trigonal HfCo2P2 (P-3m1), neutral interstitial N, 30-atom cell, chemical potentials of the pure elements by GGA-PBEsol => formation energy 1.20 eV
monoclinic Ca3Ga5 (P21/m), neutral interstitial H, Ga-rich environment, 32 atoms per supercell by LDA (remark: doubtful: it includes the strain energy of another functional's geometry) => formation energy -0.36 eV
IrMoO5 (Amm2), Nb substituting for Mo, 1 in 4 by BLYP (remark: doubtful: the average over energy may be far from the value at the Fermi level itself, and can even change the other way) => density of states within about 0.4 eV of the Fermi level 0.276 states/eV per atom
VPd5Au2 (I4/mmm), neutral H interstitial, 32-atom cell by r²SCAN (remark: doubtful: the cells may be in different spin or electronic states, so their differences needn't come from the stated change) => density of states within about 0.4 eV of the Fermi level 0.712 states/eV per atom
rhombohedral MgNi4P2 (R-3m), (11-20) surface, film 7.5 angstroms in thickness by HSE06 => work function 4.46 eV
orthorhombic CsRb2MgBr5 (Immm), Ba dopant on a Rb site, on 1 of 8 sublattice sites by r2SCAN+D3(BJ) (remark: doubtful) => substitution energy 0.76 eV
Ca3MgAg2 (P4/mmm), neutral Mg vacancy, 24-atom cell by r2SCAN+SOC => density of states within about 0.4 eV of the Fermi level 0.661 states/eV per atom
Ca2Pd4CuAs3 (P-4m2), neutral Ca-on-Pd antisite (site 2 of 3), 30-atom cell, from the pure elements by MACE-MPA-0 (machine-learned potential) => formation energy -0.19 eV
InSbSe (Cm), sheet, 1 layer by mTASK (remark: doubtful: the run may have ended in a false, metastable or unconverged electronic or spin state) => ionization potential 5.33 eV
VIrGa, slab model of the (10-10) surface, film thickness ~12 Å, plane indexed on the ordered lattice, Al replacing the outermost Ga atoms by GGA-PBEsol => magnetic moment 0.12 μB/atom
kullerudite (NiSe2) by HSE06 (remark: doubtful: it includes the strain energy of another functional's geometry) => formation energy -0.20 eV/atom [measured: NiSe2 (Pa-3): formation enthalpy = -109 kJ/mol, or -0.376 eV per atom (give or take 0.044, at 298 K)]
tetragonal zircon BiVO4 (I41/amd) by HISS => calculated widest gap near the Fermi level 4.377 eV, calculated gap between filled and empty levels 4.377 eV
Ga5PAs3Sb (R3m), Bi substituting for As (site 1 of 3), 1 in 12 by r²SCAN => substitution energy 1.27 eV
orthorhombic ZrNb2VN4 (Imm2), (1 0 0) surface, film 7.4 angstroms in thickness by r²SCAN => work function 3.77 eV
hexagonal ZrNiGa (P-62m), (10-10) surface, film 5.9 angstroms in thickness by GGA-PBEsol => density of states within about 0.2 eV of the Fermi level 1.078 states/eV per atom
CsRbAu2 (Amm2), (110) surface, 12.1 Å film by revTPSS => electron affinity 2.16 eV
monoclinic Li2SrCaMg2Si2N6 (C2) by LDA (remark: doubtful: it includes the strain energy of another functional's geometry) => energy of mixing from LiCaMgSiN3 and LiSrMgSiN3 in the C2/m structure 2.261 meV/atom
orthorhombic TaAsTe (Immm), (0 0 1) surface, film 12.9 angstroms in thickness by MS0 (remark: doubtful: it includes the strain energy of another functional's geometry) => surface energy 1.22 J/m2
monoclinic SrSnS2 (P21/m), (1 0 0) surface, film 4.2 angstroms in thickness by r2SCAN+D3(BJ)-ATM => surface energy 0.54 J/m2
triclinic AgAu3Hg4SeS3 (P1) by PET-MAD-S 1.6 (machine-learned potential) => formation energy -0.18 eV/atom
TiGe (Cmcm), (001) surface, 5.5 Å film by r²SCAN => work function 4.07 eV
monoclinic La4Pd3Rh (Cm) by MACE-MPA-0 (machine-learned potential) => bulk modulus 63 GPa
monoclinic WMoS3Te (Cm), 2D sheet, 2-layer-thick film by PET-MAD-S 1.6+D3(BJ) (machine-learned potential) => cleavage energy 0.53 J/m2
orthorhombic Mo5RuAgAl (Pmm2), neutral interstitial O, 32-atom cell, chemical potentials of the pure elements by GGA-PBEsol => formation energy -1.03 eV